Computed values

crystal  symmetry  case  theory  result  expt.
rubidium tin bromide (RbSnBr$_3$)  Pm$\bar{3}$m, cubic  -  DFT (LDA)  calculated band gap 0.20 eV  -
Ru-Cu-Ni compound Ru$_4$CuNi  P$\bar{3}$m1, trigonal  1 + 1 superlattice  PET-OMat-S (machine-learned potential)  enthalpy of formation 0.18 eV/atom  -
InSe  -  sheet, two layers, turned 180°, Se over Se  optB86b-vdW  binding energy per unit area between the two layers 0.193 J/m²  -
InTe  -  sheet, two layers, turned 180°, Te over a hollow  r2SCAN+D3(BJ)  binding energy per unit area between the two layers 0.231 J/m²  -
indium monosulfide (InS)  -  free-standing 2D crystal, two layers, turned 180°, S over a hollow  HSE06@PBE  calculated band gap 2.05 eV  -
AgLi2Bi  Fm-3m  -  DFT (PBE)  calculated band gap 0.00 eV  -
MnFeCo$_2$Pt$_2$Ni$_2$  P4/mmm, tetragonal  2 + 2 superlattice  PET-OMat-S (machine-learned potential)  Voigt–Reuss–Hill shear modulus 86.99 GPa; Hill Young's modulus E$_H$ 224.4 GPa; C11 260.2 GPa; C12 135.1 GPa; C13 149.7 GPa; C33 217.6 GPa  -
cubic gallium nitride  -  -  PET-OMAD-S (machine-learned potential)  atomic volume 11.4 Å3/atom  GaN (P63mc): volume = 11.52 Å³/atom (diffraction)
PdNiGe2  Pmn21  -  DFT (PBE)  atomic volume 15.2 Å3/atom  -
anatase-type tin dioxide  -  -  DFT (LDA)  calculated band gap 1.43 eV  SnO2 (rutile, P42/mnm): band gap = 3.6 eV (single crystal)
CoPd  R-3m  2 + 2 superlattice  DFT (PBE)  orientationally averaged ρλ figure of merit 7.072 10⁻¹⁶ Ω m²; product of resistivity and electron mean free path in the ab plane 5.723 10⁻¹⁶ Ω m²; ρλ along the c-axis 13.38 10⁻¹⁶ Ω m²  -
cubic strontium titanate  -  -  DFT (PBE)  calculated band gap 1.89 eV  band gap = 3.3 eV (perovskite)